At the HSE06 hybrid DFT level, the (010) surface of Ga3Al2P2Sb3 (Cm) (4.1 Å film) shows an E_vac − E_VBM of 5.61 eV. At the HSE06 hybrid DFT level, a (10-10) slab of Zr3Pt2PdZn3 (P-62m) (d_slab = 12.4 Å) shows a WF of 4.08 eV. According to r2SCAN meta-GGA, the point defect Mn_Ta in B-Ta2O5 (1-in-8 replacement) has a unit-cell parameter a of 12.72 Å, a b of 4.839 Å, a cell parameter along the c axis of 5.479 Å, a ⟨d_NN⟩ (dopant site, 6-fold coordination) of 1.894 Å and a ΔV/V (per-atom volumes) of -2.217 %. At the AM05 level, Hf6NiTe2 (P31m) shows a density of states within about 0.4 eV of the Fermi energy of 0.652 states/eV per atom. According to MACE-MPA-0 (machine-learned potential), LaLu3O6 (Cm) has a B_0 of 128 GPa. According to r2SCAN meta-GGA, TiMn7In (Imm2) (remark: doubtful) has a density of states within about 0.4 eV of the Fermi energy of 0.695 states/eV per atom, a spin polarization near E_F of 0.72 % and a highest spin magnetic moment among all atomic sites of 3.358 Bohr magnetons. At the r²SCAN+SOC level, a (100) slab of BeHgS2 (Pna21) (d_slab = 16.0 Å) (remark: doubtful: it includes the strain energy of another functional's geometry) shows a surface energy per unit area of 0.36 J/m^2. At the DFT (PBEsol) level, the (100) surface of HfTaAu (P4/nmm) (6.9 Å film) shows a density of states within about 0.2 eV of the Fermi energy of 1.075 states/eV per atom. At the DFT (PBEsol) level, Ta substituting for Nb (site 1 of 3) in Nb3MoAl2C2 (P3m1) (1 in 12) shows a substitution energy E_sub of -0.01 eV. According to HSE06 hybrid DFT, a neutral P-on-Pd antisite (4-fold site) in La2Pd3AuP4 (P-4m2) (40-atom cell) has a density of states within about 0.4 eV of the Fermi energy of 0.286 states/eV per atom. At the DFT (PBEsol) level, the neutral point defect Ni_Al (site 1 of 5) in NiAg4Al5 (Pm) (40-atom simulation cell) shows a mean radial displacement of the defect's first coordination shell (positive outward) of -0.073 Å and a largest displacement of a host atom of 0.229 Å. At the r²SCAN-L level, Se substituting for P (6-fold site) in Mo2P3 (P-6m2) (1 in 21) shows a density of states within about 0.4 eV of the Fermi energy of 0.279 states/eV per atom. According to r²SCAN+D4, the neutral point defect V_Sb in Bi2SbSe3 (P-3m1) (36-atom supercell, referenced to the pure elements) has a formation enthalpy of 1.99 eV. At the r2SCAN meta-GGA level, TiRu4Ge3 (Pmmm) shows a B_0 of 238 GPa. At the HSE06 hybrid DFT level, TiTa2W2Mo4 (C2/m) shows a density of states within about 0.2 eV of the Fermi energy of 0.474 states/eV per atom. At the HSE06 hybrid DFT level, a (100) slab of Cs2TeCl4Br2 (I4/mmm) (d_slab = 11.3 Å) shows a calculated bandgap energy of 3.24 eV. According to r2SCAN meta-GGA, the neutral point defect V_Ga (next to 2 As and 2 Sb) in Ga4PAs2Sb (Amm2) (32-atom simulation cell) has a mean radial displacement of the defect's first coordination shell (positive outward) of -0.323 Å and a largest displacement of a host atom of 0.468 Å. According to r2SCAN meta-GGA, Zr3Ag5 (P4/mmm) has a density of states within about 0.2 eV of the Fermi energy of 0.530 states/eV per atom. At the HSE06 hybrid DFT level, Y7CoI12 (R-3) shows a calculated largest spacing between adjacent energy levels near the Fermi level of 1.661 eV and a calculated energy gap between occupied and unoccupied states of 0.831 eV. At the HSE06 hybrid DFT level, the (101) surface of Ba3CaMg2 (P4/mmm) (8.2 Å film) (remark: doubtful: it includes the strain energy of another functional's geometry) shows a surface energy per unit area of 0.43 J/m^2. According to SCAN+rVV10, the point defect In_Pb in AgPb2ClBr4 (C2/m) (1-in-6 replacement) has a net magnetic moment of the simulation cell (spin only) of 1 Bohr magnetons and a highest spin magnetic moment among all atomic sites of 0.327 Bohr magnetons. At the rev-vdW-DF2 level, the neutral point defect V_Cu in PdCu4Sb (F-43m) (24-atom supercell, referenced to the pure elements) (remark: doubtful: it includes the strain energy of another functional's geometry) shows a formation enthalpy of 0.35 eV. According to r2SCAN meta-GGA, the point defect Al_Zn in NaZnP (P63/mmc) (1-in-8 replacement) (remark: doubtful: the moment doesn't fit the electron count, so bands are partly filled on this k-mesh) has a net magnetic moment of the simulation cell (spin only) of 0.778 Bohr magnetons and a highest spin magnetic moment among all atomic sites of 0.100 Bohr magnetons. At the HISS level, the neutral point defect V_Rb (8-fold site) in Rb4MnBr6 (R-3c) (44-atom simulation cell) shows a calculated largest spacing between adjacent energy levels near the Fermi level of 4.702 eV, a calculated energy gap between occupied and unoccupied states of 0.050 eV, a net magnetic moment of the simulation cell (spin only) of 19 Bohr magnetons and a highest spin magnetic moment among all atomic sites of 4.678 Bohr magnetons. According to HSE06+D3, a freestanding sheet of CdI2 (P-3m1) (thickness 1 layer) has a calculated bandgap energy of 3.48 eV. Measurements on bulk CdI2 (P63mc) find a band gap of 3.47 eV (an indirect gap, at an unstated temperature, from the absorption edge). At the r2SCAN meta-GGA level, a neutral C vacancy in Y4CNS2 (P-3m1) (32-atom cell) shows a mean radial displacement of the defect's first coordination shell (positive outward) of 0.090 Å and a largest displacement of a host atom of 0.091 Å. According to r2SCAN meta-GGA, a neutral Ir-on-Ta antisite in TaIrCo6 (P4/mmm) (32-atom cell, from the pure elements) has a formation enthalpy of 0.46 eV. According to SG4, a substitutional vanadium impurity at the niobium site (site 2 of 2) in Ta2Nb2TiC5 (R3m) (1-in-8 replacement) has a density of states within about 0.4 eV of the Fermi energy of 0.344 states/eV per atom. At the DFT (PBEsol) level, the point defect Al_Ni in NiZrGeAs (P4/nmm) (1-in-8 replacement) shows a density of states within about 0.4 eV of the Fermi energy of 0.479 states/eV per atom. At the r2SCAN meta-GGA level, NaC (Immm) shows a unit-cell parameter a of 4.122 Å, a b of 5.401 Å and a cell parameter along the c axis of 6.320 Å. As measured, NaC (Immm) has a = 4.189, b = 5.386, c = 6.401 Å (diffraction, on the paper's own axes). According to DFT (PBEsol), a (010) slab of Ag3MnF7 (Cm) (d_slab = 3.5 Å) has a highest spin magnetic moment among all atomic sites of 2.416 Bohr magnetons. At the MS-PBEl level, a film with its surfaces parallel to the (10-10) planes of Li3LaAs2 (thickness ~11 Å, Cu replacing the outermost Li atoms) shows an E_vac − E_CBM of 4.33 eV.